C4H12I4N2 (space group #2); PBEsol; lowest ω_opt(Γ) (< 0 if imaginary) 29.13 cm⁻¹
Al5Ga3PAs7 (space group #6), uniaxial [001] strain of +1.6%; r2SCAN; hole conductivity effective mass (directional harmonic mean) 0.227 mₑ; E_strain 2.431 meV per atom; uniaxial stress (tension positive) 2.195 GPa
NiGeF4 (space group C2/c), at 3 GPa; r2SCAN; net spin moment 0.33 μB per atom
PdFeS2 (space group #187); HSE06; elastic constant C13 52.92 GPa; elastic constant C33 328.0 GPa; elastic constant C44 20.02 GPa; largest single-site spin moment (m_max) 3.083 Bohr magnetons; Poisson's ratio (Hill) 0.307; longitudinal wave speed c_L in a polycrystal 4.521 km s⁻¹
Ru3As (space group #223), same cell size and shape as Fe3As; HSE06; DOS within ~0.2 eV of E_F 0.659 states/eV per atom
gallium(III) arsenide (GaAs) (space group #63); HSE06; computed energy band gap 0.00 eV [expt.: GaAs (F-43m): band gap 1.37 eV (surface-barrier photoresponse)]
La2Pd4Pt2In (space group C2/m); r2SCAN; DOS within ~0.2 eV of E_F 0.396 states/eV per atom
Mg2Fr4Se3O (space group #8); PBEsol; formation enthalpy -1.30 eV/atom
SnPd3 (space group #225); WC; DOS within ~0.2 eV of E_F 0.425 states/eV per atom; ⟨v_F⟩ 8.223 10⁵ m/s
C6H2I2N2O (space group #19); r2SCAN+rVV10; hole conductivity effective mass (directional harmonic mean) 1.932 mₑ
PtLaGe2Si (space group #107); PBEsol; V/N 19.2 Å³/atom
Ga5In2P6Sb (space group #160), biaxially strained by +0.75% in the (0001) plane; HSE06; a-axis length 4.045 Å; unit-cell parameter c 68.87 Å; crystallographic density D_x 4.521 g/cm^3; mean nearest-neighbor separation 2.404 Å; minimum first-shell distance around Sb 2.555 Å; maximum first-shell bond length around antimony 2.805 Å
Li4Lu (space group #87); r2SCAN+rVV10; V/N 21.7 Å³/atom
CsNa2PO4 (space group I-42m); optB88-vdW; formation enthalpy -2.34 eV/atom
Hf2MoPb (space group P4/mmm); HSE12s; computed energy band gap 0.00 eV
NpSi3 (space group #123), biaxially strained by +1.6% in the (001) plane; PBEsol; DOS within ~0.4 eV of E_F 1.143 states/eV per atom; largest single-site spin moment (m_max) 2.494 Bohr magnetons; E_strain 6.858 meV per atom; direction-averaged in-plane stress σ_ip (positive for tension) 4.169 GPa